Simulation summary

According to r²SCAN, cubic CaSiO<sub>3</sub> perovskite (space group No. 221) has a calculated band gap of 4.9 eV.
At the M06-SX level, ZrTaSeTe3 (space group P3m1) shows a calculated band gap of 0.0 eV.
Experiment gives Ga1 O4 P1 (P3121) a band gap of 7.1 eV. At the SCAN level, Ga1 O4 P1 (space group No. 82) shows a calculated band gap of 5.6 eV.
In experiments on Fe3C (Pnma), the band gap is 0 eV (a metal, no gap). At the PBEsol+DMFT level, Fe<sub>3</sub>C (iron carbide) (space group No. 182) shows a calculated band gap of 0.0 eV.
According to r²SCAN, ordered Mg<sub>0.5</sub>Cd<sub>0.5</sub>Te<sub>0.5</sub>Se<sub>0.5</sub> (space group No. 99) (4/4 SL) has a calculated band gap of 0.0 eV.
According to HSE12, the Ta-Mo-Co-Rh compound TaMoCoRh (space group No. 47) has a calculated band gap of 0.0 eV.
According to PBEsol, Nb2SeS (space group Pmm2) (3 + 3 superlattice) has a calculated band gap of 0.0 eV.
According to mTASK, AgInSeS (space group P3m1) (3 + 3 superlattice) (remark: doubtful: so small a gap may close between the k-points) has a calculated band gap of 0.0 eV.
At the LDA level, In1 S3 Sc3 Se3 (space group No. 146) (1/1 SL) shows a calculated band gap of 1.0 eV.
According to DSH, GdInO<sub>3</sub> (gadolinium indium oxide) (space group No. 156) (1/1 SL) has a calculated band gap of 3.9 eV.
According to PBEsol+D3(BJ), the Sr-Cu-Bi compound Sr<sub>2</sub>CuBi (space group No. 225) (remark: doubtful: the gap is so narrow that the bands may be crossed or inverted) has a calculated band gap of 0.0 eV.
According to PBEsol, LaCmBr3Cl3 (space group P-6) (1 + 1 superlattice) has a calculated band gap of 2.5 eV.
According to BLYP, Ca1 P2 Pd4 Si2 Y1 (space group No. 99) (1/1 SL) has a calculated band gap of 0.0 eV.
At the LDA level, ordered Sn<sub>0.5</sub>Si<sub>0.5</sub>O<sub>2</sub> (space group No. 65) shows a calculated band gap of 2.0 eV.
According to WC, the Os-Ga compound Os<sub>4</sub>Ga (space group No. 87) has a calculated band gap of 0.0 eV.
According to PBEsol, the La-Ag-Al-Pb compound LaAg<sub>2</sub>AlPb (space group No. 123) (2/2 SL) has a calculated band gap of 0.0 eV.
In the lab, Ta3Sb (Pm-3n) shows a band gap of 0 eV (A15, a metal, no gap). At the r2SCAN+SOC level, Ta3Sb (space group Pm-3n) shows a calculated band gap of 0.0 eV.
At the HSE06 level, Ti2MoCo (space group P4/mmm) shows a calculated band gap of 0.0 eV.
At the r²SCAN level, SrCaRh2O2 (space group Pmmm) (2 + 2 superlattice) shows a calculated band gap of 0.0 eV.